[PBE+D3(BJ)] MoSSe (P3m1): lattice constant a = 3.211 Å, lattice constant c = 24.80 Å [measured: MoSSe (P3m1): a = 3.25 Å (film, 1 layer, 13 K, STM height profile)]
[r2SCAN] Pd6GeSi2 (P31m), neutral Pd vacancy defect (Vac_Pd) (11-fold site), 27-atom cell: mean outward shift of the defect site's first shell of neighbours = 0.006 Å, largest shift of a host atom = 0.164 Å
[PBE] ordered Cd0.25Zn0.75S (P3m1), neutral interstitial S (S_i), 32-atom cell, from the pure elements (remark: doubtful: it includes the strain energy of another functional's geometry): formation energy = 2.4 eV
[HSE06] Pb4SnSeTe4 (Imm2), (100) surface, 9.1 Å film: ionization potential = 4.8 eV
[PET-OMAD-S (machine-learned potential)] MgPbS2 (Pmmn): volume = 22 Å³ per atom
[PBE] γ-TiCu (P4/nmm), (110) surface, 8.8 Å film: density of states within about 0.2 eV of the Fermi level = 0.842 states/eV per atom
[PBE] (11-20) ordered Sn0.8Ge0.2Se0.2Te0.8 surface (R3m), 6.6 Å film: ionization potential = 4.6 eV
[PBEsol] cubic mercuric telluride (F-43m): volume = 34 Å³ per atom [measured: volume 33.50 Å³/atom (diffraction)]
[PBEsol] Ta2ScYO8 (P2) (remark: doubtful): mean electron effective mass = 1.75 electron masses
[rVV10] ordered PtTe1.25S0.75 (P3m1): density of states within about 0.4 eV of the Fermi level = 0.356 states/eV per atom, energy of mixing from PtS2 and PtTe2 in the P-3m1 structure = 46.97 meV/atom
[PBEsol] MoHfN2 (P-6m2), neutral Mo-on-Hf antisite defect (Mo_Hf), 32-atom cell: mean outward shift of the defect site's first shell of neighbours = -0.056 Å, largest shift of a host atom = 0.229 Å
[PBE] (100) Al2GaSb2As surface (Imm2), 6.4 Å film: ionization potential = 5.0 eV
[r2SCAN] (100) CuRbTe surface (P4/nmm), 11.8 Å film: electron affinity = 1.9 eV
[r2SCAN] (110) rock-salt lead(II) selenide surface (Fm-3m), 11.0 Å film: electron affinity = 4.3 eV [measured: PbSe (Fm-3m): electron affinity 4.2 eV]
[r²SCAN+rVV10] SnSSe (P6_3mc), isolated sheet, 4 layers (remark: doubtful): electron affinity = 5.9 eV
[PBE] ZnZr2PdIn (Cmmm): theoretical band gap = 0.0 eV